* Zr₂N₂Se (P6₃/mmc): PET-OMat-S (machine-learned potential) V/N 15.4 Å3/atom
* rutile VO2 (P42/mnm): PET-OMat-S (machine-learned potential) V/N 10.3 Å3/atom; vs measured: volume 9.77 Å³/atom (diffraction)
* Ta₂Te₃ (C2/m): rVV10 V/N 27.2 Å3/atom; vs measured: volume 25.83 Å³/atom (diffraction)
* ordered Mg₀.₅Zn₀.₅Sc (Fm-3m): DFT-r2SCAN V/N 20.6 Å3/atom